PBE+D3(BJ) gives InBNP (space group P-6m2) (remark: doubtful) a c44 of 4.83 GPa and a polycrystalline Poisson's ratio ν (Hill average) of 0.351.
SevenNet-l3i5 (machine-learned potential) predicts that CuAl5Ru (space group P-6m2) has a c44 of 30.06 GPa, a polycrystalline Poisson's ratio ν (Hill average) of 0.376, a speed of sound (longitudinal, polycrystalline) of 5.849 km s⁻¹, a transverse wave speed c_T in a polycrystalline solid of 2.608 km s⁻¹ and a Θ_D (elastic) of 355.5 K.
MACE-MPA-0+D3(BJ) (machine-learned potential) predicts that Ga4TeSeS2 (space group P3m1) has a c44 of 13.72 GPa and a polycrystalline Poisson's ratio ν (Hill average) of 0.250.
PET-OMat-S (machine-learned potential) predicts that VBiBa2O6 (space group P4/mmm) has a c44 of 57.40 GPa.
Stillinger-Weber (force field) predicts that Hg2Zn5S6Se (space group R3m) has a c44 of 23.16 GPa.
PBE gives Fe3HgC (space group Pm-3m) a c44 of 46.75 GPa and a maximum local spin moment of 2.206 μ_B.
r²SCAN predicts that CsCl-type LaAg (space group Pm-3m) has a c44 of 22.36 GPa, a polycrystalline Poisson's ratio ν (Hill average) of 0.368, a speed of sound (longitudinal, polycrystalline) of 3.213 km s⁻¹, a transverse wave speed c_T in a polycrystalline solid of 1.469 km s⁻¹ and a Θ_D (elastic) of 162.8 K. In the lab, it shows a C44 of 20.9 GPa (270 K, elastic constant measurement) and a Debye temperature of 125 K (cubic, calorimetric).
PET-OMat-S (machine-learned potential) gives NdLaH6 (space group R-3m) a c44 of 28.77 GPa, a polycrystalline Poisson's ratio ν (Hill average) of 0.326, a speed of sound (longitudinal, polycrystalline) of 4.553 km s⁻¹, a transverse wave speed c_T in a polycrystalline solid of 2.313 km s⁻¹ and a Θ_D (elastic) of 353.8 K.
optB88-vdW predicts that 4H-Ge has a c44 of 34.19 GPa, a polycrystalline Poisson's ratio ν (Hill average) of 0.223, a theoretical Vickers hardness (H_v, empirical model) of 5.891 GPa, a speed of sound (longitudinal, polycrystalline) of 4.700 km s⁻¹, a transverse wave speed c_T in a polycrystalline solid of 2.806 km s⁻¹ and a Θ_D (elastic) of 319.0 K. Experiment gives Ge (Fd-3m) a Poisson's ratio of 0.28 and a longitudinal speed of sound of 5400 m/s. Experiment gives Ge (cubic, Fd-3m) a transverse speed of sound of 3.207 km/s (0 K). Experiment gives Ge (diamond, Fd-3m) a Knoop hardness of 7.85 GPa (298 K). Experiment gives Ge (phase not stated) a Debye temperature of 373 K (calorimetric, crystalline).
MACE-MPA-0 (machine-learned potential) gives NbTiBa2O6 (space group P4/mmm) a c44 of 85.17 GPa, a polycrystalline Poisson's ratio ν (Hill average) of 0.266, a speed of sound (longitudinal, polycrystalline) of 6.679 km s⁻¹, a transverse wave speed c_T in a polycrystalline solid of 3.771 km s⁻¹ and a Θ_D (elastic) of 520.7 K.
PBE predicts that PtCuSb (space group F-43m) has a c44 of 9.90 GPa, a polycrystalline Poisson's ratio ν (Hill average) of 0.476, a speed of sound (longitudinal, polycrystalline) of 3.370 km s⁻¹, a transverse wave speed c_T in a polycrystalline solid of 0.715 km s⁻¹ and a Θ_D (elastic) of 90.51 K.
SevenNet-l3i5 (machine-learned potential) gives CoMn2O3 (space group P-3m1) a c44 of 53.95 GPa, a Γ-point frequency of the computational cell's topmost phonon branch of 397.4 cm^-1, a polycrystalline Poisson's ratio ν (Hill average) of 0.326, a speed of sound (longitudinal, polycrystalline) of 6.233 km s⁻¹, a transverse wave speed c_T in a polycrystalline solid of 3.169 km s⁻¹ and a Θ_D (elastic) of 476.7 K.
PBE gives chalcopyrite SnCdAs2 a c44 of 28.25 GPa, a polycrystalline Poisson's ratio ν (Hill average) of 0.296, a speed of sound (longitudinal, polycrystalline) of 3.789 km s⁻¹, a transverse wave speed c_T in a polycrystalline solid of 2.040 km s⁻¹ and a Θ_D (elastic) of 218.8 K. When it is measured, the transverse speed of sound is 2.06 km/s and the Debye temperature is 223 K (from elastic constants).
MACE-MPA-0 (machine-learned potential) predicts that SnSi4C (space group P3m1) (remark: doubtful: it relaxed to a cell whose proportions differ from the given one's by over 8%) has a c44 of 9.43 GPa, a polycrystalline Poisson's ratio ν (Hill average) of 0.414, a theoretical Vickers hardness (H_v, empirical model) of 1.723 GPa, a speed of sound (longitudinal, polycrystalline) of 4.612 km s⁻¹, a transverse wave speed c_T in a polycrystalline solid of 1.768 km s⁻¹ and a Θ_D (elastic) of 226.0 K.
PET-OMAD-S+D3(BJ) (machine-learned potential) gives ZrSiC2 (space group R3m) a c44 of 22.49 GPa, a polycrystalline Poisson's ratio ν (Hill average) of 0.352, a speed of sound (longitudinal, polycrystalline) of 7.217 km s⁻¹, a transverse wave speed c_T in a polycrystalline solid of 3.449 km s⁻¹ and a Θ_D (elastic) of 491.9 K.
PET-OMat-S (machine-learned potential) predicts that InBP2 (space group P-4m2) has a c44 of 61.42 GPa, a polycrystalline Poisson's ratio ν (Hill average) of 0.288, a theoretical Vickers hardness (H_v, empirical model) of 6.904 GPa, a speed of sound (longitudinal, polycrystalline) of 5.967 km s⁻¹, a transverse wave speed c_T in a polycrystalline solid of 3.255 km s⁻¹ and a Θ_D (elastic) of 412.1 K.
SevenNet-l3i5 (machine-learned potential) predicts that Zn2KRbF6 (space group P4/mmm) has a c44 of 33.25 GPa, a polycrystalline Poisson's ratio ν (Hill average) of 0.289, a speed of sound (longitudinal, polycrystalline) of 5.215 km s⁻¹, a transverse wave speed c_T in a polycrystalline solid of 2.841 km s⁻¹ and a Θ_D (elastic) of 388.2 K.
MACE-MPA-0 (machine-learned potential) gives ordered ZnSe0.2Te0.8 (space group R3m) a c44 of 18.23 GPa.
PBE gives ZrZn3 (space group Pm-3m) a c44 of 70.03 GPa, a polycrystalline Poisson's ratio ν (Hill average) of 0.294, a speed of sound (longitudinal, polycrystalline) of 4.708 km s⁻¹, a transverse wave speed c_T in a polycrystalline solid of 2.544 km s⁻¹ and a Θ_D (elastic) of 329.5 K.
PBE gives CrHf3N4 (space group Pm-3m) a c44 of 130.9 GPa, a maximum local spin moment of 2.773 μ_B, a polycrystalline Poisson's ratio ν (Hill average) of 0.239, a speed of sound (longitudinal, polycrystalline) of 6.259 km s⁻¹, a transverse wave speed c_T in a polycrystalline solid of 3.665 km s⁻¹ and a Θ_D (elastic) of 539.3 K.
PET-OMat-S (machine-learned potential) gives Sn2CuAu (space group P3m1) a c44 of 28.91 GPa, a polycrystalline Poisson's ratio ν (Hill average) of 0.351, a speed of sound (longitudinal, polycrystalline) of 3.286 km s⁻¹, a transverse wave speed c_T in a polycrystalline solid of 1.573 km s⁻¹ and a Θ_D (elastic) of 189.1 K.
PET-OMat-S (machine-learned potential) gives SnCd2S3 (space group P-3m1) a c44 of 27.60 GPa, a polycrystalline Poisson's ratio ν (Hill average) of 0.316, a speed of sound (longitudinal, polycrystalline) of 4.228 km s⁻¹, a transverse wave speed c_T in a polycrystalline solid of 2.194 km s⁻¹ and a Θ_D (elastic) of 260.0 K.
PBEsol gives fcc Cu a c44 of 91.69 GPa, a polycrystalline Poisson's ratio ν (Hill average) of 0.342, a speed of sound (longitudinal, polycrystalline) of 5.142 km s⁻¹, a transverse wave speed c_T in a polycrystalline solid of 2.519 km s⁻¹ and a Θ_D (elastic) of 373.9 K. As measured, it has a C44 of 75.4 GPa (single crystal, 298 K, adiabatic), a Poisson's ratio of 0.35 (annealed), a longitudinal speed of sound of 5.01 km/s (298 K), a transverse speed of sound of 2.31 km/s (298 K, isotropic medium value) and a Debye temperature of 310 K (fcc, approximate, temperature dependent).
MACE-MPA-0 (machine-learned potential) predicts that NbZrTaO6 (space group P3m1) has a c44 of 121.4 GPa.